DFT results

Task: estimate the RPBE against the same structure result for manganese(IV) oxide (MnO2) in P2/m, no. 10 (compare: structure).
Answer: RPBE energy above the lower-energy polymorph in the attempt's report -9 meV per atom

Q: What does GGA-PBE give for Ti3InO in Pm-3m?
A: The E_f is -1.11 eV atom⁻¹.

Q: What does r²SCAN give for HfIrLiSn in P4mm, no. 99?
A: The E_f is -0.41 eV atom⁻¹.

Q: What does HSE give for Ba2LaO6Re in I4/m, no. 87?
A: The net spin moment is 0.00 μB per atom.

Task: estimate the r2SCAN+D4 result for F2HfO3Te in P-1, no. 2.
Answer: E_f -2.76 eV atom⁻¹

Task: estimate the r²SCAN result for Cl3Cs2Rb in Cmmm, no. 65.
Answer: high-frequency dielectric constant ε∞ (r2SCAN) 2.71

Task: estimate the GGA-PBEsol result for Ge2LaMn2 in I4/mmm, no. 139.
Answer: ρ_calc 7.49 g/cm^3 and DOS at the Fermi level 0.63 per eV per atom

Q: What does GGA-PBE give for A15 Nb3Os?
A: The ρ_calc is 11.33 g/cm^3, the energy above the lowest-energy combination of other phases is -105 meV per atom, the atomisation energy per atom is 7.61 eV atom⁻¹ and the DOS at the Fermi level is 0.72 per eV per atom.
Measurements on it find a density of 11.59 g/cm³.

Q: What does HSE give for B3NaP in P-3m1, no. 164?
A: The E_f is -0.24 eV atom⁻¹.

Task: estimate the r²SCAN result for AuCaEuN in Cmcm, no. 63.
Answer: calculated band gap 0.00 eV

Q: What does r²SCAN give for CdGeLi2Se4 in I-42m, no. 121?
A: The volume is 24.5 Å3/atom.

Q: What does GGA-PBE give for Mo3Sc2Si in P6_3/mmc, no. 194?
A: The ρ_calc is 6.42 g/cm^3, the energy above the lowest-energy combination of other phases is 95 meV per atom, the atomisation energy per atom is 5.54 eV atom⁻¹ and the DOS at the Fermi level is 1.00 per eV per atom.

Q: What does PBEsol+DMFT at 600 K give for CdCl2-type nickelous chloride in R-3m, no. 166?
A: The magnetic-ion share of the DOS at whichever edge of that gap has the smaller share is 48 %.

Q: What does GGA-PBEsol give for AgF6IrRb2 in Fm-3m, no. 225?
A: The ρ_calc is 5.88 g/cm^3.

Task: estimate the GGA-PBE result for Sr2CaRuO6 in P21/c.
Answer: E_f -2.18 eV atom⁻¹

Q: What does HSE give for LaAsS in Pnma?
A: The calculated band gap is 0.56 eV.

Task: estimate the r2SCAN+U+rVV10 result for Cl4MgMn in R-3m, no. 166 (remark: the magnetic order is undecided).
Answer: net spin moment 0.83 μB per atom

Task: estimate the r2SCAN+rVV10 result for O5PdSrY2 in P4/mbm, no. 127.
Answer: E_f -3.00 eV atom⁻¹

Task: estimate the r²SCAN result for Cs10Cu9Br6Cl14 in P-1.
Answer: E_f -1.40 eV atom⁻¹

Task: estimate the vdW-DF3-opt2 result for barium platinate (BaPtO3) in P6_3/mmc, no. 194.
Answer: net spin moment 0.00 μB per atom

Q: What does r2SCAN+rVV10 give for Cl6Cs2LiPt in P4/mmm, no. 123?
A: The volume is 26.0 Å3/atom.

Task: estimate the r²SCAN result for In7NbS2 in P-6m2, no. 187.
Answer: volume 24.2 Å3/atom

Q: What does r²SCAN give for Ir3PtS6 in Pc, no. 7?
A: The shear modulus μ is 81 GPa and the Young's modulus E is 210 GPa.

Task: estimate the r2SCAN+U+rVV10 result for FI6Li4V in Cm, no. 8.
Answer: E_f -1.34 eV atom⁻¹

Task: estimate the r²SCAN result for MnCoPtAl in F-43m.
Answer: E_f -0.71 eV atom⁻¹

Task: estimate the RPBE result for CaPb3Se4 in Pm-3m, no. 221 (compare: mixture).
Answer: RPBE equilibrium volume 30.40 Å3/atom and energy of formation E_f at the RPBE level -0.880 eV atom⁻¹

Q: What does r²SCAN give for H5Na2Rh in Fmm2, no. 42?
A: The E_f is -0.21 eV atom⁻¹.

Task: estimate the r²SCAN result for Pt2SiY in Cmcm, no. 63.
Answer: shear modulus μ 71.2 GPa and Young's modulus E 187 GPa

Task: estimate the r²SCAN result for BaCuS2 in Cmce, no. 64.
Answer: ρ_calc 5.05 g/cm^3, energy above the lowest-energy combination of other phases 83 meV per atom and atomisation energy per atom 4.24 eV atom⁻¹

Q: What does GGA-PBE give for Cl6Na3Sc in P2_1/c, no. 14?
A: The shear modulus μ is 10.1 GPa and the Young's modulus E is 26 GPa.

Q: What does r²SCAN give for cesium silicofluoride (Cs2SiF6) in P-3m1, no. 164?
A: The volume is 17.4 Å3/atom.
In the lab, Cs2SiF6 (Fm-3m) shows a volume of 19.52 Å³/atom (diffraction).

Task: estimate the r2SCAN+rVV10 result for H5RhSr2 in P4/nmm, no. 129.
Answer: E_f -0.67 eV atom⁻¹